Calculated properties

| Compound | Space group | Case | Method | Remark | Result | experiment |
|---|---|---|---|---|---|---|
| Pt7Ag5 | C2/m | - | r2SCAN | - | average DOS within approximately ±0.4 eV of the Fermi level 0.593 states/eV per atom | - |
| orthorhombic MgTiAu4(010) | Cmmm, No. 65 | 12.9 Å thick layer | r2SCAN | - | E_vac − E_F 4.94 eV | - |
| cubic RuCuZn2(110) | Fm-3m, No. 225 | 4.2 Å thick layer | N12 | - | E_vac − E_F 4.06 eV | - |
| orthorhombic CrPdAs | Pnma, No. 62 | - | PBEsol | - | average DOS within approximately ±0.4 eV of the Fermi level 0.361 states/eV per atom; degree of spin polarisation around E_F 53.61 %; polycrystalline shear modulus in the Voigt-Reuss-Hill approximation 47.02 GPa; VRH Young's modulus 127.9 GPa; maximum site-projected spin moment 3.017 μ_B; Poisson's ratio (Hill) 0.360 | - |
| cubic CaIn5O8 | F-43m, No. 216 | tin incorporated on the indium sublattice (Sn(In)) (4-fold site), 1-in-20 replacement | r2SCAN+SOC | doubtful | substitution energy E_sub 0.59 eV | - |
| SrCu4Ga4 | I4/m | - | HSE06 | - | average DOS within approximately ±0.2 eV of the Fermi level 0.149 states/eV per atom | - |
| monoclinic RbBeCl3 | C2/m, No. 12 | barium incorporated on the rubidium sublattice (Ba(Rb)), 1-in-6 replacement | HSE06 | - | substitution energy E_sub 1.46 eV | - |
| orthorhombic Mn3Fe4Co2Ni(110) | Pmmm, No. 47 | 8.0 Å thick layer | r2SCAN | - | magnetic moment per atom 2.55 μB per atom | - |
| tetragonal EuCuOSe(100) | P4/nmm, No. 129 | 5.9 Å thick layer | HSE06 | - | theoretical bandgap 0.00 eV | - |
| NpO2 | Fm-3m | (311) surface, 8.0 Å film | PBEsol | doubtful | E_vac − E_F 3.21 eV | - |
| monoclinic Bi2Sb2S2Te3Se | Cm, No. 8 | - | rev-vdW-DF2 | - | mass density 6.573 g/cc; ⟨d_NN⟩ 2.845 Å; lattice constant a 19.82 Å; cell length b 4.202 Å; cell length c 7.266 Å; β (conventional cell) 97.53 degrees | - |
| L1₂-ordered Pt3Ag | - | titanium incorporated on the silver sublattice (Ti(Ag)), 1-in-8 replacement | PBEsol+DMFT | - | highest long-lived on-site d-electron moment in the paramagnetic (PM) phase 0.051 μ_B; largest instantaneous d-shell moment m_inst 1.540 μ_B | - |
| tetragonal Mg3La4Ge(110) | P4/mmm, No. 123 | 13.9 Å thick layer | r2SCAN+SOC | - | E_vac − E_F 3.29 eV | - |
| rhombohedral Hf6TiC7 | R-3m, No. 166 | neutral hafnium vacancy (V(Hf)) (site 3 of 3), 42-atom supercell, elemental reference states | HSE06 | doubtful: it includes the strain energy of another functional's geometry | energy of formation 11.04 eV | - |
| CdSiSb2 | - | slab model of the (110) surface, ~9 Å thick, indexed on the ordered crystal's axes, outermost Sb replaced by As | r2SCAN | - | theoretical bandgap 0.57 eV | - |
| FeCoPdNi | P4mm | (110) surface, 7.2 Å film | PBEsol | - | magnetic moment per atom 1.45 μB per atom | - |
| YAuSi | Pnma | neutral Si-on-Au antisite, 24-atom cell | HSE12s | - | average DOS within approximately ±0.4 eV of the Fermi level 0.320 states/eV per atom | - |
| tetragonal Rh3Cu | I4/mmm, No. 139 | silver incorporated on the copper sublattice (Ag(Cu)), 1-in-8 replacement | r2SCAN | - | lattice constant a 3.760 Å; cell length c 7.581 Å; average bond length at the dopant site (12 nearest neighbors) 2.709 Å; lattice volume change on a per-atom basis 1.197 % | - |
| monoclinic AgCuO2(001) | P2_1/c, No. 14 | 4.8 Å thick layer | PBEsol+D3 | - | E_vac − E_F 5.89 eV | - |
| zinc-blende carborundum | - | magnesium incorporated on the silicon sublattice (Mg(Si)), 1-in-27 replacement | PBE0 | - | theoretical largest E_g near the Fermi energy 1.048 eV; theoretical electronic gap between occupied and empty levels 0.000 eV; total magnetization of the cell 2 μ_B; maximum site-projected spin moment 0.205 μ_B | undoped SiC (β (cubic, diamond-type), F-43m): band gap = 2.2 eV |
| tetragonal CrPd8(100) | I4/mmm, No. 139 | 4.1 Å thick layer | r2SCAN | not the ground state | magnetic moment per atom 0.44 μB per atom | - |
| monoclinic SnSiO4 | Cc, No. 9 | - | PBEsol | - | average volume per atom 16.6 Å3/atom | - |
| orthorhombic Sr2Sn2Bi(110) | Cmmm, No. 65 | 13.1 Å thick layer | HSE06 | - | E_vac − E_F 3.20 eV | - |
| hexagonal VSn(10-11) | P6/mmm, No. 191 | 7.6 Å thick layer | r2SCAN | doubtful: the average over energy may be far from the value at the Fermi level itself, and can even change the other way | average DOS within approximately ±0.2 eV of the Fermi level 0.814 states/eV per atom | - |
| cubic ScPtAgIn | F-43m, No. 216 | - | TM | - | average DOS within approximately ±0.2 eV of the Fermi level 0.514 states/eV per atom; mean carrier speed at the Fermi energy 5.676 10⁵ m/s | - |
| K2AlF6 | - | slab model of the (10-10) surface, ~10 Å thick, indexed on the ordered crystal's axes, outermost K replaced by Cs | LDA | - | average DOS within approximately ±0.2 eV of the Fermi level 1.414 states/eV per atom | - |
| rhombohedral La3Ag2Al7 | R-3m, No. 166 | - | PET-OMAD-S (machine-learned potential) | - | K_0 70 GPa | - |
| orthorhombic silver(III) fluoride(100) | Pnma, No. 62 | 8.6 Å thick layer | HSE06 | doubtful | E_vac − E_CBM 8.93 eV | - |
| tetragonal Al3AsSb2 | I-4m2, No. 119 | neutral arsenic vacancy (V(As)), 54-atom supercell, elemental reference states | r2SCAN | doubtful | energy of formation 4.22 eV | - |
| half-Heusler ScNiSb | - | - | PBEsol | - | theoretical largest E_g near the Fermi energy 0.259 eV; theoretical electronic gap between occupied and empty levels 0.259 eV | band gap = 0.38 eV (Arrhenius fit of resistivity) |
| tetragonal LaTiSb2(100) | P4/nmm, No. 129 | 12.7 Å thick layer | PBEsol | - | E_surf 1.16 J m⁻² | - |
| monoclinic CdIn2S2Se2 | C2, No. 5 | aluminum incorporated on the indium sublattice (Al(In)) (site 1 of 2), 1-in-10 replacement | r2SCAN+rVV10 | - | substitution energy E_sub -1.08 eV | - |